Simulation summary

crystal	symmetry	system	functional	result	observed
Pb5CdS6	P-3m1	Ga substituting for Cd, 1 in 4	DFT (r2SCAN)	lattice parameter along the a axis 4.154 Å; unit cell dimension c 20.40 Å; average of the 6 shortest interatomic distances from the doping site 2.769 Å; change in average atomic volume -0.334 %	-
Ga2In2NSb3	C2	C_N defect, 1 of 4 replaced	DFT (r2SCAN)	lattice parameter along the a axis 12.97 Å; b lattice parameter 5.990 Å; unit cell dimension c 5.978 Å; average of the 2 shortest interatomic distances from the doping site 1.980 Å; change in average atomic volume 0.309 %	-
ruthenia (RuO2)	Pa-3	P_O defect, 1 of 32 replaced	DFT (r2SCAN)	lattice parameter along the a axis 4.873 Å; average of the 3 shortest interatomic distances from the doping site 2.022 Å; change in average atomic volume 2.165 %	-
Sc-Co-Sn compound ScCo2Sn	Fm-3m	-	DFT (PBEsol)	lattice parameter along the a axis 6.119 Å	a = 6.188 Å (diffraction)
Sr-Pd-Ag compound SrPdAg4	F-43m	Y_Sr defect, 1 of 4 replaced	DFT (r2SCAN)	lattice parameter along the a axis 7.849 Å; average of the 16 shortest interatomic distances from the doping site 3.154 Å; change in average atomic volume 0.200 %	-
3C-gallium monophosphide	-	Zr_Ga defect, 1 of 16 replaced	DFT (r2SCAN)	lattice parameter along the a axis 5.488 Å; average of the 4 shortest interatomic distances from the doping site 2.523 Å; change in average atomic volume 2.011 %	-
indium yttrium aluminum nitride (InYAl2N4)	P3m1	O_N defect (next to 3 In and 1 Y), ε_biaxial = +3%, strain plane (0001) in the ordered-cell basis, O doping level 6.25%	DFT (PBEsol)	lattice parameter along the a axis 3.472 Å; unit cell dimension c 10.66 Å; average of the 4 shortest interatomic distances from the doping site 2.220 Å; change in average atomic volume 0.487 %	-
Fe3Pt4Ni2	C2/m	-	DFT (r2SCAN)	lattice parameter along the a axis 8.295 Å; b lattice parameter 3.831 Å; unit cell dimension c 7.952 Å; ρ_calc 14.67 g/cc; mean NN distance 2.586 Å; lattice parameter β (conventional cell) 107.3 °	-
PdCu4Zn5	-	(110) film, about 8 Å thick	DFT (PBEsol)	lattice parameter along the a axis 4.170 Å; b lattice parameter 14.49 Å; mean NN distance 2.528 Å; vertical distance between the top and bottom atoms 6.935 Å	-
C4Ge3Si6Sn	Cm	-	DFT (r2SCAN)	lattice parameter along the a axis 6.026 Å; b lattice parameter 3.479 Å; unit cell dimension c 20.61 Å	-
ordered CdS0.2Se0.8	Cm	-	DFT (r2SCAN)	lattice parameter along the a axis 14.28 Å; b lattice parameter 4.305 Å; unit cell dimension c 10.54 Å	-
magnesium hafnium titanium nitride (Mg3Hf2TiN6)	C2/m	-	DFT (r2SCAN)	lattice parameter along the a axis 13.60 Å; b lattice parameter 3.129 Å; unit cell dimension c 6.229 Å	-